1. ordered NaTa₀.₅Nb₀.₅O₃ in P4/mmm, No. 123: SevenNet-l3i5 (machine-learned potential) volume 13 Å³ per atom
2. Nb₄O₁₃Rb₂V₂ in C2/m, No. 12: PBE+U volume 15 Å³ per atom
3. La2S2Te in I4/mmm, at 6 GPa: PBEsol volume 26 Å³ per atom
4. HfZrTaN3 in P21/m: revPBE volume 12 Å³ per atom
5. BaCuF₆Mn in P3̄1c, No. 163: PBE+U volume 17 Å³ per atom
6. BGa₂N₄Sc in Pm, No. 6: PBE volume 11 Å³ per atom
7. SeZn in P6₄22, No. 181: PET-MAD-S 1.6 (machine-learned potential) volume 21 Å³ per atom [observed: SeZn (F-43m): volume 22.76 Å³/atom (diffraction)]
8. As₄BGa₂In in Pm, No. 6, (001) in-plane biaxial strain of +2.4%: PBEsol volume 22 Å³ per atom
9. Ba2BiSbO6 in R-3: WC volume 16 Å³ per atom [observed: volume 15.66 Å³/atom (diffraction)]
10. ordered W₀.₅Mo₀.₅O₃ in P4mm, No. 99: r2SCAN volume 14 Å³ per atom
11. AuCu₃Sn₄ in C2, No. 5, (001) in-plane biaxial strain of -1%: PET-MAD-S 1.6 (machine-learned potential) volume 20 Å³ per atom
12. ordered CsBa₁.₅Sr₁.₅ in R3m, No. 160: SevenNet-0 (machine-learned potential) volume 64 Å³ per atom